With HSE06 hybrid DFT, we obtain for the Ga4N3P (11-20) surface (R3m) (8.3 Å thick) a conduction band minimum below the vacuum level of 3.9 eV.
Calculations on the ZrTiSiGe (010) surface (Pm) (9.2 Å thick) with vdW-DF3-opt2 (remark: doubtful: it includes the strain energy of another functional's geometry) yield an E_surf of 1.9 J/m2.
With DFT (PBEsol), we obtain for a neutral V-on-Rh antisite in Hf2V3Rh (R-3m) (24-atom cell) a N(E) within ~0.4 eV of E_F of 1.177 states/eV per atom.
Calculations on RuO2 (P42/mnm) with r2SCAN meta-GGA yield a volume of 10 Å³ per atom. As measured, it has a volume of 10.46 Å³/atom (diffraction).
Calculations on Ti3Nb3C2 (Pmm2) with DFT-LDA (remark: doubtful: it includes the strain energy of another functional's geometry) yield an E_form of -0.4 eV/atom.
Calculations on the (110) surface of Rb2Cu2HfTe4 (C2/m) (11.9 Å film) with HSEsol yield a conduction band minimum below the vacuum level of 3.5 eV.
With optB86b-vdW, we obtain for neutral Sb(As) (site 2 of 2) in InAl4As2Sb3 (Cm) (30-atom host supercell) a calculated largest E_g near the Fermi energy of 0.951 eV and a calculated electronic gap between occupied and empty levels of 0.951 eV.
With DFT-LDA, we obtain for the WMoGe2Si2 (010) surface (Amm2) (4.6 Å thick) (remark: doubtful) a N(E) within ~0.2 eV of E_F of 0.682 states/eV per atom.
With DFT (PBEsol), we obtain for a (110)-oriented slab of CaYPt2 (slab thickness of about 10 Å, indexed in the ordered cell, Ca atoms nearest the surface replaced with Cd) a vacuum work function of 3.8 eV.
Calculations on Ag2SnS2Se (Cmc21) with PET-OMAD-S (machine-learned potential) yield a G_VRH of 12.75 GPa, an E_VRH of 35.45 GPa, a Poisson's ratio from the Hill-averaged bulk and shear moduli of 0.390, a longitudinal wave speed c_L in a polycrystal of 3.633 km/s, a transverse sound velocity v_t of the polycrystalline aggregate of 1.543 km/s and an elastic-constant Debye temperature T_D of 178.4 K.
With r2SCAN meta-GGA, we obtain for the CsTlZn2Sb2 (11-20) surface (P-3m1) (4.5 Å thick) an ionization potential of 4.0 eV.
Calculations on BiSbTe (Pnma) with SCAN yield a calculated electronic gap between occupied and empty levels of 0.000 eV.
Calculations on Hg substituting for Au in Pd2NiAu (P4/mmm) (1 in 8) with r2SCAN meta-GGA yield a N(E) within ~0.4 eV of E_F of 0.768 states/eV per atom, a total spin magnetic moment of the cell of 11.91 μB and a highest spin magnetic moment among all atomic sites of 1.048 μB.
Calculations on Ti(Y) in Y6MoO12 (R-3) (substitution level 1/12) with HSE06 hybrid DFT yield a unit-cell edge length a of 9.686 angstrom, a c-axis lattice parameter of 9.335 angstrom and a relative variation of the volume per atom of -1.244 %.
With r2SCAN meta-GGA, we obtain for Sb(Te) (next to 1 Be and 3 Zn) in Be2HgZnTe4 (P3m1) (substitution level 1/16) a calculated largest E_g near the Fermi energy of 1.064 eV and a calculated electronic gap between occupied and empty levels of 0.000 eV.
Calculations on the MgCd2Hg2Te5 (11-20) surface (R3m) (4.6 Å thick) with DFT-LDA yield an ionization potential of 5.5 eV.
Calculations on the Ta8Zn (110) surface (I4/mmm) (13.6 Å thick) with vdW-DF2 yield a vacuum work function of 5.0 eV.
With HSE06 hybrid DFT, we obtain for the Po (10-10) surface (R-3m) (5.5 Å thick) (remark: doubtful: it includes the strain energy of another functional's geometry) an E_surf of 0.3 J/m2.
Calculations on a (0001)-oriented slab of Sc4Pd2Ag (slab thickness of about 15 Å, indexed in the ordered cell, Sc atoms nearest the surface replaced with Er) with DFT (PBEsol) yield a vacuum work function of 2.4 eV.
Calculations on La3PdPt3Ga4 (Imm2) with DFT (PBEsol) yield a ρ of 10.12 g/cc, a mean nearest-neighbour distance of 2.699 angstrom, a unit-cell edge length a of 4.032 angstrom, a unit-cell parameter b of 4.385 angstrom, a c-axis lattice parameter of 25.77 angstrom and a mean interatomic distance between palladium and its 3 nearest neighbouring atoms of 2.513 angstrom.
Calculations on In2Ga2Al3Sb7 (P1) with r2SCAN50 yield a calculated largest E_g near the Fermi energy of 3.167 eV and a calculated electronic gap between occupied and empty levels of 3.167 eV.
With r2SCAN+D3(BJ), we obtain for Zr2TaSe5Te (Cm) a unit-cell edge length a of 19.28 angstrom, a unit-cell parameter b of 3.699 angstrom, a c-axis lattice parameter of 6.372 angstrom, a ρ of 6.474 g/cc, a mean nearest-neighbour distance of 2.656 angstrom and a conventional unit cell angle β of 90.09 °.
Calculations on the W5RuIr4 (110) surface (P4/mmm) (7.8 Å thick) with DFT (PBEsol) yield a N(E) within ~0.2 eV of E_F of 0.993 states/eV per atom.
Calculations on Mg7In2 (P-31m) with r2SCAN meta-GGA (remark: doubtful) yield a N(E) within ~0.2 eV of E_F of 0.313 states/eV per atom.